Compound, Space group, System, Method, Remark, Result, lab value
InGa2P3, #119, -, r2SCAN+D3(BJ), -, volume 21.7 Å³ per atom, -
ordered In0.5Ga0.5Sb, #156, -, DFT (PBEsol), -, density 5.626 g/cm³; mean distance to the nearest neighbour 2.698 Å; lattice constant a 4.454 Å; lattice constant c 7.355 Å; mean distance from the Sb site to its 4 nearest neighbours 2.739 Å, -
ordered Sn0.2Si0.8C, #156, -, DFT (PBEsol), -, volume 11.4 Å³ per atom, -
Co2Cu2InGa, #187, -, DFT-LDA, -, density of states at the Fermi level 0.763 states/eV per atom; spin polarisation near the Fermi level -42.05 %; largest spin moment on one atom 0.946 μB, -
RuCuAl2, #65, -0.5% equibiaxial strain in (100), optB88-vdW, -, density of states within about 0.4 eV of the Fermi level 0.300 states/eV per atom, -
monoclinic HfO2, -, -, HSE06@PBE, -, theoretical band gap 5.89 eV, band gap = 5.8 eV (monoclinic)
Mg4Ni6SbO12, #1, -, PBE+U, -, energy of formation -1.28 eV per atom, -
Ga3SbAs2, I-4m2, -, CHGNet 0.3.0 (machine-learned potential), -, lowest optical phonon at the zone centre (negative if imaginary) 44.05 cm⁻¹, -
cristobalite-type BPO4, I-4, -0.5% uniaxial strain along [110], HSE06 hybrid DFT, -, theoretical band gap 9.24 eV, -
HfS2, -, sheet, DFT (PBEsol), -, ionization potential 6.29 eV, -
Ag3Sn, #221, -, WC, -, volume 18.3 Å³ per atom, Ag3Sn (Pmmn): volume = 18.49 Å³/atom (diffraction)
ordered MoS1.5Te0.5, #156, -, vdW-DF-cx, doubtful: it includes the strain energy of another functional's geometry, energy of formation -0.85 eV per atom, -
BiSbSeTe2, P2/m, -, PBE+D3(BJ), -, energy relative to the P21/m order 0.234 meV/atom, -
Fe2Mo, #194, +1% equibiaxial strain in (10-10), DFT (PBEsol), doubtful, volume 11.9 Å³ per atom, -
NbW3S2Se6, #6, -, GFN1-xTB (tight binding), -, density of states within about 0.4 eV of the Fermi level 0.296 states/eV per atom; shear modulus (Hill average) 31.06 GPa; Young's modulus (Hill average) 78.27 GPa, -
HfZr3S8, I-42m, -, rev-vdW-DF2, -, mean electron mass 0.28 electron masses, -